First-principles data

Task: estimate the r2SCAN result for the Ti-Pd-Ag compound Ti<sub>6</sub>PdAg<sub>2</sub> in I4/mmm.
Answer: compression modulus 129 GPa

Task: estimate the r2SCAN result for RbInP<sub>2</sub>O<sub>7</sub> in P2<sub>1</sub>/c.
Answer: formation energy per atom -2.39 eV/atom

Task: estimate the r2SCAN result for CoPdSb<sub>4</sub> (cobalt palladium antimonide) in P2/m.
Answer: V/N 22.0 Å3/atom

Task: estimate the r2SCAN result for MnCrF5 in C2/c.
Answer: formation energy per atom -3.00 eV/atom

Q: What does r2SCAN+D4 give for P<sub>3</sub>N<sub>3</sub>Br<sub>6</sub> in R3m?
A: The calculated VBM–CBM gap is 3.66 eV.

Experimentally, CdP4 (P21/c) has a band gap of 0.91 eV.
Q: What does DD-r2SCANH with spin-orbit coupling give for CdP4 in P21/c?
A: The calculated VBM–CBM gap is 1.02 eV.

Q: What does r2SCAN+U give for BaMn<sub>3</sub>O<sub>4</sub> (barium manganese oxide) in C2/m?
A: The formation energy per atom is -2.12 eV/atom.

Task: estimate the r2SCAN+D3 result for ZrCl<sub>2</sub> (zirconium chloride) in Pnma.
Answer: magnetic moment 0.00 μ_B/atom

Task: estimate the PBEsol+DMFT at 600 K with no U on the anions, paramagnetic result for MnB<sub>2</sub>O<sub>4</sub> in I-4 (double counting: following, kelvin: 600).
Answer: DMFT gap in the paramagnetic phase 4.4 eV, largest dynamically screened local magnetic moment along a single axis in the paramagnetic phase (DMFT) 4.8 Bohr magnetons and maximum root-mean-square z component of the instantaneous local moment in DMFT 4.84 Bohr magnetons

Task: estimate the r2SCAN+U result for Ba<sub>2</sub>NiTcO<sub>6</sub> (barium nickel technetium oxide) in Fm-3m.
Answer: V/N 13.0 Å3/atom

Task: estimate the PBEsol+DMFT at 600 K with a fixed double counting result for Fe<sub>2</sub>Co<sub>2</sub>Ge (iron cobalt germanide) in R-3m (double counting: fixed, kelvin: 600).
Answer: DMFT magnetic-ion character of the band-edge states (lesser of the two edge values, 0 if there is no gap or a broad band defines it) 0.0 %

Q: What does r2SCAN give for RbZnP<sub>3</sub>O<sub>9</sub> in R32?
A: The magnetic moment is 0.00 μ_B/atom.